Calculated properties

We ran PBEsol on a thin film exposing the (10-10) face of Al-Cu compound AlCu (~7 Å thick ({211} of the parent cubic lattice), outermost Cu replaced by Ni) and found that its near-Fermi-level density of states (DOS, window half-width ≈ 0.2 eV) is 0.354 states/eV per atom.

When a sheet of Sn3SeS2O3 is calculated with HSE03 (remark: doubtful), the electron affinity (EA) is 4.30 eV.

When Sb incorporated on the Te sublattice in NbS3TeW [P3m1] (ε_biaxial = +0.8%, strain plane (0001) in the ordered-cell basis, doping level 1/4) is calculated with rev-vdW-DF2, the cell length a is 3.338 angstrom, the c is 12.52 angstrom, the average nearest-neighbor distance at the 3-coordinate dopant site is 2.826 angstrom and the relative variation of the volume per atom is -0.071 %.

We ran r²SCAN on neutral In on the Co site in shandite Co3In2S2 (vs. pure elements, 28 atoms/cell) and found that its formation energy E_f is 1.47 eV.

When the (100) surface of rutile TiO2 [P42/mnm] (9.2 Å film) is calculated with PBE, the ionization potential is 7.67 eV. Measurements on TiO2 (P42/mnm) find an ionisation energy of 8.2 eV ((110) face).

When the niobium tungsten silicide NbWSi4 [Cmmm] is calculated with PBEsol, the near-Fermi-level density of states (DOS, window half-width ≈ 0.2 eV) is 0.257 states/eV per atom.

When a sheet of MgTiO3 is calculated with PBEsol, the E_form is -2.75 eV/atom.

When α-cristobalite silicon(IV) oxide is calculated with MS2 (remark: doubtful: it includes the strain energy of another functional's geometry), the E_form is -2.92 eV/atom. Experiment gives it a formation enthalpy of -904.55 kJ/mol (low cristobalite (α), 298 K).

When neutral S on the Se site (site 2 of 2) in ordered ZnS0.5Se0.5 [P3m1] (vs. pure elements, 32 atoms/cell) is calculated with r²SCAN+rVV10, the formation energy E_f is -0.42 eV.

We ran LAK on ordered Hf0.8Zr0.2N [I4/mmm] (remark: doubtful: it includes the strain energy of another functional's geometry) and found that its E_form is -1.80 eV/atom.

We ran MACE-MPA-0 (machine-learned potential) on the (11-20) 2H-gallium monophosphide surface (film 5.7 angstroms in thickness) and found that its surface energy σ is 0.65 J m-2. Measurements on GaP (zinc-blende, F-43m) find a surface energy of 1.9 J/m² ((110) face).

When ordered SnS1.5Te0.5 [P3m1] is calculated with PBE+D3, the near-Fermi-level density of states (DOS, window half-width ≈ 0.4 eV) is 0.258 states/eV per atom.